First-principles data

DFT-PBEsol gives Ti2NbCu6 [P6/mmm] a bulk modulus K of 166 GPa.

GAM predicts that In5P2AsSb2 [#119] has a lowest ω_opt(Γ) (< 0 if imaginary) of 37.74 cm^-1.

DFT-PBEsol gives ScLuCsF7 [#38] (remark: doubtful) a conduction-band effective mass of 3.58 m₀.

vdW-DF2 predicts that NbYS4 [#13] (remark: doubtful: it includes the strain energy of another functional's geometry) has an E_form of -1.57 eV atom⁻¹.

DFT (LDA) gives Hf2Ta3N4 [P-3m1] a mean density of states in a window of roughly ±0.2 eV centred on E_F of 0.339 states/eV per atom.

DFT-r2SCAN predicts that zinc-blende CdSe [F-43m] (+3% uniaxial strain along [110]) has a V/N of 29.1 Å^3/atom. Experimentally, unstrained CdSe (P63mc) has a volume of 28.05 Å³/atom (diffraction).

DFT-r2SCAN predicts that Rh3Ru [#47] (remark: without LO-TO splitting) has a highest-frequency Γ mode without LO–TO splitting of 229 cm^-1.

DFT-r2SCAN predicts that Pd3Al [P4/mbm] has a calculated band gap E_g of 0.00 eV.

HISS predicts that Mg2CdS2Se [#160] (at 4 GPa) has a V/N of 23.0 Å^3/atom.

MS1 gives CaNi2Al [R-3m] a mean density of states in a window of roughly ±0.2 eV centred on E_F of 0.575 states/eV per atom and a mean carrier speed at the Fermi energy of 4.745 10⁵ m/s.

r2SCAN+D4 predicts that Sr2NaO6I [#148] (remark: doubtful) has a hole conductivity effective mass (directional harmonic mean) of 2.559 m₀.

DFT-PBEsol gives Bi6Ga5In [#156] (-3% biaxial strain parallel to (0001), zero out-of-plane strain) an E_strained − E_unstrained of 18.80 meV/atom and a ⟨σ_∥⟩ (tension positive) of -3.240 GPa.

DFT-HSE06 gives Sr2Ba2P2O [#139] ((001)-plane biaxial strain: -1%) a V/N of 27.9 Å^3/atom.

rev-vdW-DF2 gives PdCaGe [#194] (remark: doubtful: it includes the strain energy of another functional's geometry) an E_form of -0.71 eV atom⁻¹.

SevenNet-l3i5 (machine-learned potential) gives Au2Co2Mo [#164] (remark: without LO-TO splitting) a highest-frequency Γ mode without LO–TO splitting of 226 cm^-1.

DFT-PBEsol predicts that InY2RbS4 [#187] ((11-20)-plane biaxial strain: -1%) has a static relative permittivity of 16.7.

DFT-HSE06 predicts that La2PTe [#123] (at the lattice parameters of La2AsTe) has a mean density of states in a window of roughly ±0.2 eV centred on E_F of 0.303 states/eV per atom and a mean carrier speed at the Fermi energy of 8.275 10⁵ m/s.

DFT-r2SCAN gives Rh6MgSi4 [#187] a phonon-limited in-plane resistivity ρ_ab at room temperature of 27.07 μΩ·cm, a 300 K lattice-scattering resistivity along c of 22.02 μΩ·cm, a dimensionless electron–phonon coupling λ_el-ph of 0.264 and a 300 K electron mean free path of 8.393 nm.

DFT-PBEsol gives SrH2PbO2BrCl [#8] (remark: without LO-TO splitting) a highest-frequency Γ mode without LO–TO splitting of 3615 cm^-1.

DFT-r2SCAN gives GaIn2F5 [#107] (+2% strain along the [110] axis, no transverse cell relaxation) a calculated band gap E_g of 2.88 eV.

DFT-HSE06 gives Ga5N2Sb3 [#44] an E_form of -0.04 eV atom⁻¹.

SevenNet-0 (machine-learned potential) predicts that MgGaAlS2Te2 [P1] has a bulk modulus K of 29 GPa.

PET-MAD-S 1.6 (machine-learned potential) gives HfV2C2 [R-3m] a lowest ω_opt(Γ) (< 0 if imaginary) of 137.5 cm^-1.

LAK predicts that Ta2V [#164] has a V/N of 17.5 Å^3/atom.